Simulation summary

Cd<sub>6</sub>STe<sub>5</sub> [No. 8] by PBE => mean distance between the cadmium site and the 4 closest atoms 2.820 angstrom
europium silver indium arsenide Eu<sub>4</sub>Ag<sub>3</sub>InAs<sub>4</sub> [No. 187] by MACE-MPA-0 (machine-learned potential) => bulk modulus B 50 GPa
intermetallic Mo<sub>2</sub>Co [No. 225], pressurized to 10 GPa by PBE => cell volume per atom 15.0 Å³ per atom
magnesium hydride [No. 62] by PBEsol => static dielectric constant κ 23.1
tin molybdenum oxide SnMoO<sub>5</sub> [No. 6] by HSE06@PBE => calculated smallest valence-to-conduction band gap at the same k-point 2.930 eV
SiGe [No. 51], biaxial ε<sub>∥</sub> = -1%, (100) plane by PBEsol (remark: without LO-TO splitting) => top zone-centre optical mode 487 cm-1; vs expt.: Si0.5Ge0.5 (diamond-type random alloy, Fd-3m): highest zone-centre phonon 490 cm⁻¹ (film, 300 K, Raman scattering)
Ge<sub>5</sub>SnN<sub>8</sub> [No. 6] by PET-MAD-S 1.6 (machine-learned potential) => bulk modulus B 158 GPa
intermetallic Pd<sub>2</sub>Co<sub>3</sub> [No. 166] by PET-OMat-S (machine-learned potential) => cell volume per atom 12.9 Å³ per atom
1T-SnSe2 [P-3m1] by HSE06 => calculated energy gap 1.04 eV; vs expt.: band gap 1.0 eV (1T layered hexagonal (trigonal), optical absorption)
Ag2 Ge1 S4 Zn1 [I4̄2m] by PW91 (remark: doubtful: it includes the strain energy of another functional's geometry) => formation energy from the elements -0.37 eV/atom; vs expt.: Ag2 Ge1 S4 Zn1 (phase not stated): formation enthalpy -449.2 kJ/mol (298 K)
intermetallic RuCo<sub>2</sub>Ni [No. 123] by MACE-MPA-0 (machine-learned potential) => Voigt–Reuss–Hill shear modulus 116.6 GPa, Young's modulus (Voigt–Reuss–Hill average) 298.0 GPa, elastic stiffness coefficient c<sub>11</sub> 341.7 GPa, elastic stiffness coefficient c<sub>12</sub> 163.9 GPa, elastic stiffness coefficient c<sub>13</sub> 167.3 GPa, elastic stiffness coefficient c<sub>33</sub> 334.5 GPa
cesium lithium gadolinium chloride Cs<sub>2</sub>LiGdCl<sub>6</sub> [No. 225] by PBE+U => formation energy from the elements -2.52 eV/atom
spinel ZnGa2O4 [Fd-3m], +1% uniaxial strain along [111] by HSE06@PBE => calculated energy gap 4.24 eV
KSrLaTeO6 [F-43m] by PBE (remark: without LO-TO splitting) => top zone-centre optical mode 753 cm-1
intermetallic Be<sub>2</sub>Mn [No. 194], biaxially strained by +1.6% in the (0001) plane, cell otherwise fixed by PBE => mean density of states in a window of roughly ±0.4 eV centred on E<sub>F</sub> 0.697 states/eV per atom, energy relative to the unstrained structure 6.065 meV/atom, average in-plane stress (σ<sub>xx</sub> + σ<sub>yy</sub>)/2 (tensile > 0) 7.224 GPa
InPGe [P63/mmc] by r2SCAN+D3(BJ) => cell volume per atom 21.9 Å³ per atom
hafnium titanium niobium oxide HfTiNb<sub>2</sub>O<sub>8</sub> [No. 21] by MACE-MPA-0 (machine-learned potential) => bulk modulus B 135 GPa
RuSbS [No. 14] by PBEsol => smallest first-neighbour distance of ruthenium 2.309 angstrom, first-shell Ru bond distance (max.) 2.776 angstrom
W<sub>3</sub>MoSe<sub>7</sub>Te [No. 156] by rev-vdW-DF2 => cell volume per atom 21.2 Å³ per atom
In<sub>4</sub>AsSb<sub>3</sub> [No. 38] by PET-OMAD-S (machine-learned potential) (remark: without LO-TO splitting) => top zone-centre optical mode 195 cm-1
Y<sub>2</sub>TaNO<sub>8</sub> [No. 8] by r2SCAN (remark: doubtful: it includes the strain energy of another functional's geometry) => formation energy from the elements -2.31 eV/atom
indium scandium oxide InScO<sub>3</sub> [No. 156] by PBE => average electron effective mass 0.29 m0
gallium aluminum nitride Ga<sub>3</sub>AlN<sub>4</sub> [No. 6], biaxially strained by -3% in the (001) plane, cell otherwise fixed by revTPSS => average electron effective mass 0.21 m0
CaCl2-type vanadium dioxide [No. 58] by PBEsol => mean density of states in a window of roughly ±0.4 eV centred on E<sub>F</sub> 0.538 states/eV per atom, spin polarization P close to the Fermi level 71.51 %, largest atomic spin magnetic moment 1.016 μB, energy per atom referenced to the Pnma structure -37.76 meV/atom
antimony sulfide, two-dimensional crystal, strained -1% along both in-plane axes by PBEsol+D3 => calculated energy gap 0.82 eV
Al<sub>2</sub>PAs [No. 156], biaxial ε<sub>∥</sub> = +1%, (0001) plane by HSE06@PBE => calculated smallest valence-to-conduction band gap at the same k-point 2.955 eV
TaMo<sub>3</sub>Se<sub>5</sub>Te<sub>3</sub> [No. 6] by PBE+D3(BJ) (remark: doubtful: the average over energy may be far from the value at the Fermi level itself, and can even change the other way) => mean density of states in a window of roughly ±0.4 eV centred on E<sub>F</sub> 0.313 states/eV per atom
NbVN2 [P3m1], -1% biaxial strain in the (0001) plane by WC => mean density of states in a window of roughly ±0.2 eV centred on E<sub>F</sub> 0.366 states/eV per atom
yttrium iron aluminum oxide Y<sub>2</sub>FeAlO<sub>6</sub> [No. 225] by PET-OMat-S (machine-learned potential) => cell volume per atom 10.5 Å³ per atom
B2 cobalt aluminide [No. 221] by PBEsol (remark: doubtful: it includes the strain energy of another functional's geometry) => formation energy from the elements -0.59 eV/atom; vs expt.: formation enthalpy -108 kJ/mol
W2IrCu [Pmm2], on the lattice of W2IrPt by PBE => mean density of states in a window of roughly ±0.2 eV centred on E<sub>F</sub> 0.690 states/eV per atom, ⟨v<sub>F</sub>⟩ 3.862 10⁵ m/s, intraband plasma frequency ω<sub>p</sub> (isotropic average) 4.682 eV, orientationally averaged ρλ figure of merit 10.31 10⁻¹⁶ Ω m²
Pb<sub>3</sub>Zn<sub>3</sub>SSe<sub>5</sub> [No. 156] by RPBE => cell volume per atom 31.3 Å³ per atom